{"formula": "Ga4P2AsSb", "sg": "I-4", "case": "-0.8% biaxial strain in the (110) plane", "xc": "DFT (PBEsol)", "harmonic mean of the directional hole effective masses [mₑ]": 0.129, "total energy per atom referenced to zero strain [meV per atom]": 1.533, "mean biaxial stress (tension positive) [GPa]": -1.244}
{"formula": "SiGe", "sg": "R-3m, #166", "xc": "optB88-vdW", "harmonic mean of the directional hole effective masses [mₑ]": 0.077}
{"formula": "wurtzite AlSb", "sg": "P6₃mc, #186", "case": "biaxial ε∥ = +1.5%, (0001) plane", "xc": "optB88-vdW", "harmonic mean of the directional hole effective masses [mₑ]": 0.197, "total energy per atom referenced to zero strain [meV per atom]": 4.725, "mean biaxial stress (tension positive) [GPa]": 1.637, "experiment": "unstrained AlSb (F-43m): hole mass = 0.4 m_e"}
{"formula": "Ta₃NbO₁₀", "sg": "Pm, #6", "xc": "vdW-DF-C09", "harmonic mean of the directional hole effective masses [mₑ]": 1.919}
{"formula": "Sn₂S₃O₁₂", "sg": "R-3, #148", "case": "biaxial ε∥ = -3%, (0001) plane", "xc": "rev-vdW-DF2", "remark": "doubtful", "harmonic mean of the directional hole effective masses [mₑ]": 7.944}
{"formula": "HgZn7SeTe7", "sg": "Pm", "case": "+2% uniaxial strain along [001], other dimensions held", "xc": "DFT (PBE)", "harmonic mean of the directional hole effective masses [mₑ]": 0.156, "total energy per atom referenced to zero strain [meV per atom]": 2.871, "axial stress under uniaxial loading (tensile positive) [GPa]": 1.637}
{"formula": "ZnCr₂O₄", "sg": "I4₁/amd, #141", "case": "biaxial ε∥ = +0.75%, (001) plane", "xc": "DFT (LDA)", "harmonic mean of the directional hole effective masses [mₑ]": 2.268, "max. atomic spin moment ms [μB]": 2.562}
{"formula": "half-Heusler TiCoSb", "xc": "DFT (PBEsol)", "remark": "doubtful", "harmonic mean of the directional hole effective masses [mₑ]": 0.759, "experiment": "hole mass = 0.59 m_e (half-Heusler C1b, single crystal, light holes, ARPES)"}
{"formula": "SrFe2ZrO6", "sg": "R32", "xc": "DFT (PBE)", "remark": "doubtful", "harmonic mean of the directional hole effective masses [mₑ]": 1.547}
{"formula": "Ga3AlO6", "sg": "Cm", "case": "+3% uniaxial strain along [001], other dimensions held", "xc": "DFT (PBEsol)", "harmonic mean of the directional hole effective masses [mₑ]": 3.810, "total energy per atom referenced to zero strain [meV per atom]": 8.914, "axial stress under uniaxial loading (tensile positive) [GPa]": 9.462}
{"formula": "B1 RbBr", "xc": "RPBE", "harmonic mean of the directional hole effective masses [mₑ]": 1.948}
{"formula": "MoSeTe", "sg": "P-6m2, #187", "xc": "PBE+D3(BJ)", "harmonic mean of the directional hole effective masses [mₑ]": 0.792, "Hill shear modulus [GPa]": 40.77, "VRH-averaged elastic modulus E [GPa]": 97.04, "c11 [GPa]": 160.4, "c12 [GPa]": 35.06}
{"formula": "double perovskite Rb₂AgSbCl₆", "case": "biaxial ε∥ = +1.2%, (111) plane", "xc": "DFT (r2SCAN)", "harmonic mean of the directional hole effective masses [mₑ]": 0.394, "total energy per atom referenced to zero strain [meV per atom]": 0.755, "mean biaxial stress (tension positive) [GPa]": 0.404}
{"formula": "PbMgSeTe", "sg": "P3m1, #156", "xc": "DFT (r2SCAN)", "harmonic mean of the directional hole effective masses [mₑ]": 0.496}
{"formula": "ZnSnS₃", "sg": "P3m1, #156", "case": "input structure in space group P3m1", "xc": "PBE+D3", "remark": "doubtful: the gap is so narrow that the bands may be inverted", "harmonic mean of the directional hole effective masses [mₑ]": 0.408}
{"formula": "ScY₂AlO₆", "sg": "R3, #146", "xc": "DFT (LDA)", "harmonic mean of the directional hole effective masses [mₑ]": 1.633}